Computed values

Task: estimate the vdW-DF-C09 result for 1T-TiSe2 (P = 4 GPa) (remark: without LO-TO splitting).
Answer: top zone-centre optical mode 327 cm^-1

Q: What does LDA give for Mg2ZnO3 (space group P-3m1) ((0001) in-plane biaxial strain of -2%) (remark: without LO-TO splitting)?
A: The top zone-centre optical mode is 658 cm^-1.

Task: estimate the PBEsol result for InAlCO (space group P63mc) (remark: without LO-TO splitting).
Answer: top zone-centre optical mode 789 cm^-1

Q: What does PBEsol give for Li6SbBi (space group R-3m) (+1% (0001) biaxial strain, out-of-plane dimension fixed) (remark: without LO-TO splitting)?
A: The top zone-centre optical mode is 410 cm^-1.

Q: What does MACE-MPA-0 (machine-learned potential) give for MnFe3 (space group Pm-3m) (+1.5% biaxial strain in the (001) plane) (remark: without LO-TO splitting)?
A: The top zone-centre optical mode is 164 cm^-1.

Q: What does PBEsol give for Ag2H2OSe (space group Pm) (remark: without LO-TO splitting)?
A: The top zone-centre optical mode is 3536 cm^-1.

Q: What does SevenNet-l3i5 (machine-learned potential) give for LiBiZr2O6 (space group P4/mmm) (remark: without LO-TO splitting)?
A: The top zone-centre optical mode is 747 cm^-1.

Q: What does MACE-MPA-0 (machine-learned potential) give for RhCuAl2 (space group P2/m) (remark: without LO-TO splitting)?
A: The top zone-centre optical mode is 313 cm^-1.

Q: What does PBE give for TiSi (space group Pm-3m) (at 1.5 GPa) (remark: without LO-TO splitting)?
A: The top zone-centre optical mode is 269 cm^-1.

Q: What does PET-OMat-S (machine-learned potential) give for a 2D form of HfSeTe (in-plane strain: +3.6%, biaxial) (remark: without LO-TO splitting)?
A: The top zone-centre optical mode is 185 cm^-1.

Q: What does PBE+D3(BJ) give for WMoSe2Te2 (space group P3m1) ((0001) in-plane biaxial strain of +2.25%) (remark: without LO-TO splitting)?
A: The top zone-centre optical mode is 314 cm^-1.

Task: estimate the RPBE result for RhCoAl2 (space group P4/mmm) (+0.75% uniaxial strain along [100]) (remark: without LO-TO splitting).
Answer: top zone-centre optical mode 366 cm^-1

Task: estimate the PBE+D4 result for CuAgCl2 (space group P-4m2) (at 1 GPa) (remark: without LO-TO splitting).
Answer: top zone-centre optical mode 245 cm^-1

Q: What does PBE give for BaGaSnH (space group P3m1) (using the SrGaSnH cell parameters) (remark: without LO-TO splitting)?
A: The top zone-centre optical mode is 1167 cm^-1.

Q: What does LDA give for NbMo3C2N2 (space group Pm) (remark: without LO-TO splitting)?
A: The top zone-centre optical mode is 691 cm^-1.

Q: What does SevenNet-0 (machine-learned potential) give for Zn4As2S (space group P3m1) (remark: without LO-TO splitting)?
A: The top zone-centre optical mode is 370 cm^-1.

Q: What does PBE give for Hf3NbC4 (space group Pm-3m) (remark: without LO-TO splitting)?
A: The top zone-centre optical mode is 583 cm^-1.

Task: estimate the PET-MAD-S 1.6 (machine-learned potential) result for Ba3ZnP2S (space group P4/mmm) (remark: without LO-TO splitting).
Answer: top zone-centre optical mode 410 cm^-1

Task: estimate the PBEsol result for wurtzite GaSb (shear strain of +2.25% between the [1-100] and [11-20] directions) (remark: without LO-TO splitting).
Answer: top zone-centre optical mode 221 cm^-1
As measured, GaSb (F-43m) has a highest zone-centre phonon of 226 cm⁻¹ (by Raman scattering, on a bulk sample).

Q: What does PET-OMat-S (machine-learned potential) give for Ba2BiVO6 (space group P4/mmm) (remark: without LO-TO splitting)?
A: The top zone-centre optical mode is 594 cm^-1.

Q: What does r²SCAN give for Mg3As2 (space group Pn-3m) (+2.4% biaxial strain in the (001) plane, other dimensions held) (remark: without LO-TO splitting)?
A: The top zone-centre optical mode is 358 cm^-1.

Task: estimate the PET-OMat-S (machine-learned potential) result for Al2Rh (space group P4/mmm) (shear strain of +2.25% between the [100] and [001] directions) (remark: without LO-TO splitting).
Answer: top zone-centre optical mode 365 cm^-1

Q: What does PET-OMAD-S (machine-learned potential) give for ordered InAs0.5P0.5 (space group P-4m2) (ε_[001] = -2%, uniaxial) (remark: without LO-TO splitting)?
A: The top zone-centre optical mode is 301 cm^-1.

Q: What does r2SCAN+rVV10 give for TiSnS3Se (space group P3m1) ((0001) in-plane biaxial strain of +2.4%) (remark: without LO-TO splitting)?
A: The top zone-centre optical mode is 353 cm^-1.

Task: estimate the PBEsol result for ordered MgS0.5Se0.5 (space group P-4m2) (ε_[110] = +0.5%, uniaxial) (remark: without LO-TO splitting).
Answer: top zone-centre optical mode 325 cm^-1

Task: estimate the PBEsol result for L12 Pt3Zn (space group Pm-3m) (remark: without LO-TO splitting).
Answer: top zone-centre optical mode 198 cm^-1

Task: estimate the PBEsol result for rutile-type ZrO2 (space group P42/mnm) (remark: without LO-TO splitting).
Answer: top zone-centre optical mode 769 cm^-1
Measurements on ZrO2 (monoclinic, P21/c) find a highest zone-centre phonon of 753 cm⁻¹ (powder, Raman spectroscopy).

Q: What does PET-OMat-S (machine-learned potential) give for ordered Hg0.5Zn0.5S (space group R3m) (remark: without LO-TO splitting)?
A: The top zone-centre optical mode is 306 cm^-1.

Task: estimate the PET-OMat-S (machine-learned potential) result for Cr2Fe2Ni (space group Fmm2) (remark: without LO-TO splitting).
Answer: top zone-centre optical mode 313 cm^-1

Q: What does PET-OMAD-S+D3(BJ) (machine-learned potential) give for ordered In0.5Al0.5Sb (space group P3m1) ((0001) in-plane biaxial strain of +0.5%) (remark: without LO-TO splitting)?
A: The top zone-centre optical mode is 307 cm^-1.

Q: What does PET-OMat-S (machine-learned potential) give for MnPdNi6 (space group P4/mmm) (remark: without LO-TO splitting)?
A: The top zone-centre optical mode is 272 cm^-1.

Task: estimate the PBEsol result for Cd3HgTe4 (space group P3m1) (remark: without LO-TO splitting).
Answer: top zone-centre optical mode 156 cm^-1